Calculated properties

Q: What does optB88-vdW give for ZrSe$_{2}$ in P$\bar{3}$m1?
A: The volume is 26.0 Å³/atom.

Q: What does PBEsol+D3 give for Cd$_{3}$Al$_{5}$ in P2/m?
A: The density of states within about 0.2 eV of the Fermi level is 0.365 states/eV per atom.

Task: estimate the DFT (PBE) result for Ca$_{2}$ZrHfO$_{6}$ in P4mm.
Answer: energy relative to the P4/mmm structure -52.70 meV/atom

Q: What does CHGNet 0.3.0 (machine-learned potential) give for CdS in P63mc?
A: The volume is 26.2 Å³/atom.
In the lab, CdS (F-43m) shows a volume of 24.81 Å³/atom (diffraction).

Q: What does DFT (PBE) give for Tb$_{2}$Ni$_{3}$In$_{4}$Ga$_{5}$ in Cmcm?
A: The formation energy is -0.35 eV/atom.

Task: estimate the DFT (PBE) result for MnPdAs in P$\bar{6}$2m.
Answer: volume 16.1 Å³/atom

Q: What does mBJ give for NaLaZr$_{2}$O$_{6}$ in I$\bar{4}$2m (remark: doubtful)?
A: The mean electron effective mass is 5.39 m_e.

Task: estimate the DFT (PBE) result for RhCo in P$\bar{6}$m2 (+1.5% biaxial strain in the (11-20) plane).
Answer: density of states at the Fermi level 1.013 states/eV per atom, mean Fermi velocity 3.764 10⁵ m/s, spin polarisation near the Fermi level -36.59 %, largest spin moment on one atom 1.980 μB, energy relative to the unstrained cell 7.722 meV/atom and mean in-plane stress, positive in tension 6.308 GPa

Task: estimate the PET-OMAD-S (machine-learned potential) result for Nb2Zr3N5 in R-3m.
Answer: formation energy -1.65 eV/atom

Task: estimate the DFT-LDA result for MnZn$_{3}$SeTe$_{3}$ in Amm2 (at 1 GPa).
Answer: largest spin moment on one atom 4.113 μB

Q: What does DFT (PBE) give for CaAl2Si2-type BaMg$_{2}$As$_{2}$ in P$\bar{3}$m1?
A: The static dielectric constant is 16.8.

Q: What does DFT (PBE) give for BaRh$_{2}$B$_{2}$ in I4/mmm?
A: The formation energy is -0.49 eV/atom.